Task: estimate the PBE+D3 result for zinc-blende HgSe (F-43m).
Answer: polycrystalline shear modulus G 12.5 GPa, E$_{iso}$ 34.4 GPa, isotropic Poisson's ratio 0.381, elastic constant C$_{11}$ 56.7 GPa, elastic constant C$_{12}$ 44.3 GPa and elastic constant C$_{13}$ 44.3 GPa
As measured, it has a shear modulus of 14.8 GPa (isotropic average of measured elastic constants), a Poisson's ratio of 0.361 (isotropic average of measured elastic constants), a C11 of 61 GPa (300 K) and a C12 of 44 GPa (300 K).

Task: estimate the optB86b-vdW result for galenobismutite (PbBi$_2$S$_4$).
Answer: polycrystalline shear modulus G 26.7 GPa, E$_{iso}$ 68.7 GPa, isotropic Poisson's ratio 0.284, elastic constant C$_{11}$ 78.6 GPa, elastic constant C$_{12}$ 35.7 GPa and elastic constant C$_{13}$ 31.0 GPa

Q: What does PBE give for B1 MgS?
A: The polycrystalline shear modulus G is 51.7 GPa, the E$_{iso}$ is 126 GPa, the isotropic Poisson's ratio is 0.217, the elastic constant C$_{11}$ is 139 GPa, the elastic constant C$_{12}$ is 41.6 GPa and the elastic constant C$_{13}$ is 41.6 GPa.

Task: estimate the r2SCAN result for rutile GeO2 (P42/mnm).
Answer: polycrystalline shear modulus G 149 GPa, E$_{iso}$ 373 GPa, isotropic Poisson's ratio 0.253, elastic constant C$_{11}$ 328 GPa, elastic constant C$_{12}$ 186 GPa and elastic constant C$_{13}$ 179 GPa
In experiments on GeO2 (P42/mnm), the shear modulus is 150 GPa (tetragonal), the Young's modulus is 378 GPa (tetragonal), the Poisson's ratio is 0.26 (tetragonal, isotropic average), the C11 is 337.2 GPa (rutile structure, 298 K), the C12 is 188.2 GPa (single crystal, ultrasonics) and the C13 is 187.4 GPa (single crystal, ultrasonics).

Q: What does MS2 give for galena (PbS) (Fm-3m)?
A: The polycrystalline shear modulus G is 32.0 GPa, the E$_{iso}$ is 81.4 GPa, the isotropic Poisson's ratio is 0.272, the elastic constant C$_{11}$ is 144 GPa, the elastic constant C$_{12}$ is 17.0 GPa and the elastic constant C$_{13}$ is 17.0 GPa.
When PbS (Fm-3m) is measured, the shear modulus is 27.9 GPa (isotropic average of measured elastic constants), the Young's modulus is 83.3 GPa (galena, isotropic mean value for mineral), the Poisson's ratio is 0.28 (galena, isotropic mean value for mineral), the C11 is 127 GPa (rock salt, 300 K) and the C12 is 29.8 GPa (cubic).

Task: estimate the r2SCAN+D3 result for MnSiO$_3$ clinopyroxene (remark: D3 may have made this false).
Answer: polycrystalline shear modulus G 48.7 GPa, E$_{iso}$ 123 GPa, isotropic Poisson's ratio 0.266, elastic constant C$_{11}$ 209 GPa, elastic constant C$_{12}$ 93.5 GPa and elastic constant C$_{13}$ 81.5 GPa

Q: What does optB88-vdW give for ferroelectric NaNO$_2$?
A: The polycrystalline shear modulus G is 12.3 GPa, the E$_{iso}$ is 32.4 GPa, the isotropic Poisson's ratio is 0.321, the elastic constant C$_{11}$ is 37.0 GPa, the elastic constant C$_{12}$ is 24.6 GPa and the elastic constant C$_{13}$ is 11.4 GPa.

Task: estimate the revPBE+D3 result for cubic RbBH$_4$ (F$\bar{4}$3m).
Answer: polycrystalline shear modulus G 7.54 GPa, E$_{iso}$ 18.8 GPa, isotropic Poisson's ratio 0.249, elastic constant C$_{11}$ 31.9 GPa, elastic constant C$_{12}$ 2.8 GPa and elastic constant C$_{13}$ 2.8 GPa

Task: estimate the vdW-DF-cx result for cubic BaF$_2$ (Fm$\bar{3}$m).
Answer: polycrystalline shear modulus G 24.6 GPa, E$_{iso}$ 64.8 GPa, isotropic Poisson's ratio 0.316, elastic constant C$_{11}$ 91.6 GPa, elastic constant C$_{12}$ 42.2 GPa and elastic constant C$_{13}$ 42.2 GPa
As measured, it has a shear modulus of 25.5 GPa (298 K, Hill average of single-crystal elastic constants, ultrasonic), a Young's modulus of 65.6 GPa, a Poisson's ratio of 0.31 (fluorite), a C11 of 91.99 GPa (single crystal, 298 K) and a C12 of 41.6 GPa (C1, single crystal, 300 K).

Task: estimate the HSEsol result for spinel FeV$_2$O$_4$.
Answer: polycrystalline shear modulus G 45.0 GPa, E$_{iso}$ 125 GPa and isotropic Poisson's ratio 0.388

Task: estimate the r2SCAN+rVV10 result for W$_5$B$_{21}$ (P6$_3$/m).
Answer: polycrystalline shear modulus G 258 GPa, E$_{iso}$ 600 GPa and isotropic Poisson's ratio 0.163

Q: What does vdW-DF3-opt2 give for PtAs2 (Pa-3)?
A: The polycrystalline shear modulus G is 86.9 GPa, the E$_{iso}$ is 217 GPa, the isotropic Poisson's ratio is 0.246, the elastic constant C$_{11}$ is 302 GPa, the elastic constant C$_{12}$ is 62.1 GPa and the elastic constant C$_{13}$ is 62.1 GPa.

Task: estimate the revPBE+D3 result for spinel ZnGa2O4 (Fd-3m).
Answer: polycrystalline shear modulus G 77.3 GPa, E$_{iso}$ 202 GPa, isotropic Poisson's ratio 0.307, elastic constant C$_{11}$ 238 GPa, elastic constant C$_{12}$ 143 GPa and elastic constant C$_{13}$ 143 GPa
Experiment gives it a Young's modulus of 227 GPa (polycrystal).

Task: estimate the SCAN result for CrAs (Pnma).
Answer: polycrystalline shear modulus G 71.2 GPa, E$_{iso}$ 175 GPa, isotropic Poisson's ratio 0.228, elastic constant C$_{11}$ 192 GPa, elastic constant C$_{12}$ 73.4 GPa and elastic constant C$_{13}$ 72.5 GPa

Task: estimate the r2SCAN result for rutile-type ZnF$_2$.
Answer: polycrystalline shear modulus G 37.5 GPa, E$_{iso}$ 102 GPa, isotropic Poisson's ratio 0.355, elastic constant C$_{11}$ 133 GPa, elastic constant C$_{12}$ 104 GPa and elastic constant C$_{13}$ 97.6 GPa
When it is measured, the shear modulus is 39.4 GPa, the Poisson's ratio is 0.334 (rutile, 296 K, Hill average from single-crystal elastic constants, ultrasonic pulse), the C11 is 125.5 GPa, the C12 is 91.8 GPa and the C13 is 83 GPa.

Q: What does MS2 give for Bi$_2$MnTe$_4$ (R$\bar{3}$m)?
A: The polycrystalline shear modulus G is 16.5 GPa, the E$_{iso}$ is 39.8 GPa, the isotropic Poisson's ratio is 0.203, the elastic constant C$_{11}$ is 64.4 GPa, the elastic constant C$_{12}$ is 18.4 GPa and the elastic constant C$_{13}$ is 12.3 GPa.

Q: What does r2SCAN give for monoclinic ZrO$_2$?
A: The polycrystalline shear modulus G is 91.6 GPa, the E$_{iso}$ is 237 GPa, the isotropic Poisson's ratio is 0.292, the elastic constant C$_{11}$ is 320 GPa, the elastic constant C$_{12}$ is 175 GPa and the elastic constant C$_{13}$ is 88.5 GPa.
When it is measured, the shear modulus is 96.3 GPa (monoclinic, polycrystal, 298 K), the Young's modulus is 250 GPa (monoclinic) and the Poisson's ratio is 0.3 (monoclinic, ceramic).

Q: What does r2SCANh give for wurtzite ZnS?
A: The polycrystalline shear modulus G is 35.5 GPa, the E$_{iso}$ is 92.6 GPa, the isotropic Poisson's ratio is 0.305, the elastic constant C$_{11}$ is 129 GPa, the elastic constant C$_{12}$ is 59.7 GPa and the elastic constant C$_{13}$ is 45.8 GPa.
When ZnS (P63mc) is measured, the shear modulus is 33.3 GPa (single crystal), the Young's modulus is 87.3 GPa (single crystal), the Poisson's ratio is 0.31 (single crystal), the C11 is 124 GPa (single crystal, ultrasonic), the C12 is 66.3 GPa and the C13 is 50.9 GPa.

Q: What does optB86b-vdW give for cubic SrGeO$_3$?
A: The polycrystalline shear modulus G is 126 GPa, the E$_{iso}$ is 304 GPa, the isotropic Poisson's ratio is 0.208, the elastic constant C$_{11}$ is 306 GPa, the elastic constant C$_{12}$ is 108 GPa and the elastic constant C$_{13}$ is 108 GPa.

Task: estimate the vdW-DF2 result for ZrSiO$_4$ (I4$_1$/amd).
Answer: polycrystalline shear modulus G 95.6 GPa, E$_{iso}$ 246 GPa, isotropic Poisson's ratio 0.289, elastic constant C$_{11}$ 363 GPa, elastic constant C$_{12}$ 51.4 GPa and elastic constant C$_{13}$ 133 GPa
As measured, it has a shear modulus of 108.92 GPa (zircon, single crystal, 298 K, Hill average from single-crystal elastic constants, ultrasonic pulse), a Young's modulus of 210 GPa (zircon), a Poisson's ratio of 0.25 (zircon, 298 K), a C11 of 424.4 GPa (zircon), a C12 of 69.2 GPa (zircon) and a C13 of 154.2 GPa (zircon, single crystal, set ii of three).

Task: estimate the BLYP result for Ca$_3$Al$_2$Si$_3$O$_{12}$ garnet.
Answer: polycrystalline shear modulus G 94.7 GPa, E$_{iso}$ 234 GPa, isotropic Poisson's ratio 0.235, elastic constant C$_{11}$ 277 GPa, elastic constant C$_{12}$ 82.0 GPa and elastic constant C$_{13}$ 82.0 GPa
Measurements on it find a shear modulus of 108.9 GPa (grossular, garnet, single crystal, 298 K, 99 mol% grossular), a Poisson's ratio of 0.237 (grossular garnet, 300 K, isotropic average from elastic moduli), a C11 of 321.7 GPa (grossular, garnet, single crystal, 298 K, 99 mol% grossular) and a C12 of 91.2 GPa (grossular, garnet, single crystal, 298 K, 99 mol% grossular).

Q: What does LAK give for Ti$_3$AlC$_2$ (P6$_3$/mmc)?
A: The polycrystalline shear modulus G is 141 GPa, the E$_{iso}$ is 330 GPa, the isotropic Poisson's ratio is 0.174, the elastic constant C$_{11}$ is 380 GPa, the elastic constant C$_{12}$ is 78.7 GPa and the elastic constant C$_{13}$ is 70.8 GPa.
In experiments on it, the shear modulus is 124 GPa, the Young's modulus is 260 GPa (polycrystal, nanoindentation) and the Poisson's ratio is 0.2 (295 K, pulse-echo ultrasound).

Q: What does PBEsol give for tetragonal MoSi$_2$?
A: The polycrystalline shear modulus G is 190 GPa, the E$_{iso}$ is 444 GPa, the isotropic Poisson's ratio is 0.165, the elastic constant C$_{11}$ is 416 GPa, the elastic constant C$_{12}$ is 123 GPa and the elastic constant C$_{13}$ is 96.6 GPa.
Experimentally, MoSi2 (I4/mmm) has a shear modulus of 166.5 GPa (tetragonal, sample density 6.041 g/cm3, about 97% dense), a Young's modulus of 407 GPa, a Poisson's ratio of 0.165 (tetragonal), a C11 of 417 GPa, a C12 of 104.2 GPa and a C13 of 87.5 GPa (C11b, single crystal, 0 K values).

Q: What does PBE give for half-Heusler ErPdBi?
A: The polycrystalline shear modulus G is 37.6 GPa, the E$_{iso}$ is 97.6 GPa, the isotropic Poisson's ratio is 0.299, the elastic constant C$_{11}$ is 127 GPa, the elastic constant C$_{12}$ is 58.0 GPa and the elastic constant C$_{13}$ is 58.0 GPa.
In the lab, ErPdBi (F-43m) shows a Young's modulus of 110 GPa (half-Heusler, polycrystal, PEM).

Q: What does rev-vdW-DF2 give for cubic perovskite TlMnCl$_3$?
A: The polycrystalline shear modulus G is 18.7 GPa, the E$_{iso}$ is 48.3 GPa, the isotropic Poisson's ratio is 0.290, the elastic constant C$_{11}$ is 65.4 GPa, the elastic constant C$_{12}$ is 24.9 GPa and the elastic constant C$_{13}$ is 24.9 GPa.

Task: estimate the HSE06 result for alpha-Li$_2$IrO$_3$.
Answer: polycrystalline shear modulus G 48.5 GPa, E$_{iso}$ 125 GPa, isotropic Poisson's ratio 0.291, elastic constant C$_{11}$ 165 GPa, elastic constant C$_{12}$ 67.5 GPa and elastic constant C$_{13}$ 63.1 GPa

Q: What does vdW-DF2 give for KI (Fm$\bar{3}$m)?
A: The polycrystalline shear modulus G is 6.71 GPa, the E$_{iso}$ is 17.1 GPa, the isotropic Poisson's ratio is 0.278, the elastic constant C$_{11}$ is 31.5 GPa, the elastic constant C$_{12}$ is 3.6 GPa and the elastic constant C$_{13}$ is 3.6 GPa.
Measurements on it find a shear modulus of 6.01 GPa (rock salt, single crystal, 298 K, Hill average of single-crystal constants, ultrasonic pulse), a Young's modulus of 14 GPa, a Poisson's ratio of 0.3, a C11 of 27 GPa (single crystal, 298 K) and a C12 of 4.5 GPa (cubic, single crystal, 300 K).

Q: What does r2SCAN+D4 give for chalcopyrite CuInSe2 (I-42d)?
A: The polycrystalline shear modulus G is 23.3 GPa, the E$_{iso}$ is 62.3 GPa, the isotropic Poisson's ratio is 0.337, the elastic constant C$_{11}$ is 81.4 GPa, the elastic constant C$_{12}$ is 54.3 GPa and the elastic constant C$_{13}$ is 54.5 GPa.
As measured, it has a shear modulus of 21.81 GPa (polycrystal, 295 K, from pulse-echo speeds of sound), a Young's modulus of 58.94 GPa (polycrystal, 295 K, from pulse-echo speeds of sound) and a Poisson's ratio of 0.35 (polycrystal, 295 K, from pulse-echo speeds of sound).

Task: estimate the PBE+D3 result for BaZnF$_4$ (Cmc2$_1$).
Answer: polycrystalline shear modulus G 23.6 GPa, E$_{iso}$ 62.3 GPa, isotropic Poisson's ratio 0.320, elastic constant C$_{11}$ 126 GPa, elastic constant C$_{12}$ 43.1 GPa and elastic constant C$_{13}$ 62.2 GPa

Q: What does PBE0 give for alpha-CaF$_2$?
A: The polycrystalline shear modulus G is 42.1 GPa, the E$_{iso}$ is 108 GPa, the isotropic Poisson's ratio is 0.285, the elastic constant C$_{11}$ is 165 GPa, the elastic constant C$_{12}$ is 43.2 GPa and the elastic constant C$_{13}$ is 43.2 GPa.
In the lab, CaF2 (Fm-3m) shows a shear modulus of 42.5 GPa (fluorite), a Young's modulus of 110 GPa, a Poisson's ratio of 0.29 (fluorite, isotropic polycrystal average), a C11 of 164 GPa (cubic, single crystal, 298 K) and a C12 of 46 GPa (cubic, single crystal, 298 K).

Task: estimate the r2SCAN+D4 result for thenardite-type Cd$_2$SiO$_4$.
Answer: polycrystalline shear modulus G 46.1 GPa, E$_{iso}$ 124 GPa, isotropic Poisson's ratio 0.345, elastic constant C$_{11}$ 204 GPa, elastic constant C$_{12}$ 73.5 GPa and elastic constant C$_{13}$ 139 GPa

Q: What does rev-vdW-DF2 give for α-W?
A: The polycrystalline shear modulus G is 153 GPa, the E$_{iso}$ is 396 GPa, the isotropic Poisson's ratio is 0.291, the elastic constant C$_{11}$ is 536 GPa, the elastic constant C$_{12}$ is 207 GPa and the elastic constant C$_{13}$ is 207 GPa.
When it is measured, the shear modulus is 151.4 GPa (single crystal, 298 K, same in all directions), the Young's modulus is 407 GPa (wire), the Poisson's ratio is 0.27 (polycrystal, 298 K, typical value, isotropic), the C11 is 521 GPa (single crystal) and the C12 is 204.53 GPa (bcc, single crystal, 300 K).